{"formula": "Zr2Co2Ni", "sg": "Immm", "xc": "r2SCAN meta-GGA", "remark": "without LO-TO splitting", "highest-frequency Γ mode without LO–TO splitting [1/cm]": 266}
{"formula": "NaGeH", "sg": "P21/m, #11", "xc": "AM05", "remark": "without LO-TO splitting", "highest-frequency Γ mode without LO–TO splitting [1/cm]": 1618}
{"formula": "ordered HgS0.5Se0.5", "sg": "Pmn21, #31", "xc": "Stillinger-Weber (force field)", "remark": "without LO-TO splitting", "highest-frequency Γ mode without LO–TO splitting [1/cm]": 342}
{"formula": "Au2CdSnS4", "sg": "I-42m, #121", "xc": "r2SCAN meta-GGA", "remark": "without LO-TO splitting", "highest-frequency Γ mode without LO–TO splitting [1/cm]": 316}
{"formula": "HfTi4S4Se6", "sg": "P3m1, #156", "xc": "HSE06+D3(BJ)", "remark": "without LO-TO splitting", "highest-frequency Γ mode without LO–TO splitting [1/cm]": 399}
{"formula": "CaCo2SiPb", "sg": "I4mm, #107", "xc": "r2SCAN meta-GGA", "remark": "without LO-TO splitting", "highest-frequency Γ mode without LO–TO splitting [1/cm]": 412}
{"formula": "Rb2Ga2SiGe", "sg": "P-6m2, #187", "case": "(0001) in-plane biaxial strain of +1%", "xc": "HSE06 hybrid DFT", "remark": "without LO-TO splitting", "highest-frequency Γ mode without LO–TO splitting [1/cm]": 345}
{"formula": "ScCuIn", "sg": "P63/mmc, #194", "xc": "HSE06 hybrid DFT", "remark": "without LO-TO splitting", "highest-frequency Γ mode without LO–TO splitting [1/cm]": 260}
{"formula": "PtAu2Cu", "sg": "Cmmm, #65", "xc": "HSE06 hybrid DFT", "remark": "without LO-TO splitting", "highest-frequency Γ mode without LO–TO splitting [1/cm]": 192}
{"formula": "LaNiBi", "sg": "F-43m, #216", "case": "+3.6% shear deformation between [001] and [110]", "xc": "HISS+SOC", "remark": "without LO-TO splitting", "highest-frequency Γ mode without LO–TO splitting [1/cm]": 142}
{"formula": "C2INO", "sg": "P-1, #2", "xc": "PET-OMat-S+D3(BJ) (machine-learned potential)", "remark": "without LO-TO splitting", "highest-frequency Γ mode without LO–TO splitting [1/cm]": 2244}
{"formula": "Hf2GaN", "sg": "P63/mmc, #194", "xc": "HISS", "remark": "without LO-TO splitting", "highest-frequency Γ mode without LO–TO splitting [1/cm]": 555}
{"formula": "Mn2B2Si", "sg": "Cmmm, #65", "case": "(001) in-plane biaxial strain of -2.4%", "xc": "PET-OMat-S (machine-learned potential)", "remark": "doubtful: it relaxed to a cell whose proportions differ from the given one's by over 8%; without LO-TO splitting", "highest-frequency Γ mode without LO–TO splitting [1/cm]": 908}
{"formula": "ZrPtSSe3", "sg": "Pm, #6", "case": "constrained to the TiPtSSe3 lattice", "xc": "r2SCAN+D3(BJ)", "remark": "without LO-TO splitting", "highest-frequency Γ mode without LO–TO splitting [1/cm]": 402}
{"formula": "gamma-silicon nitride", "sg": "Fd-3m, #227", "case": "+5.4% shear deformation between [001] and [110]", "xc": "r2SCAN+D3(BJ)", "remark": "without LO-TO splitting", "highest-frequency Γ mode without LO–TO splitting [1/cm]": 1005, "expt.": "unstrained Si3N4 (P63/m): highest zone-centre phonon = 1047 cm⁻¹ (Raman)"}
{"formula": "LiScTe2", "sg": "P-3m1, #164", "xc": "r2SCAN meta-GGA", "remark": "without LO-TO splitting", "highest-frequency Γ mode without LO–TO splitting [1/cm]": 307}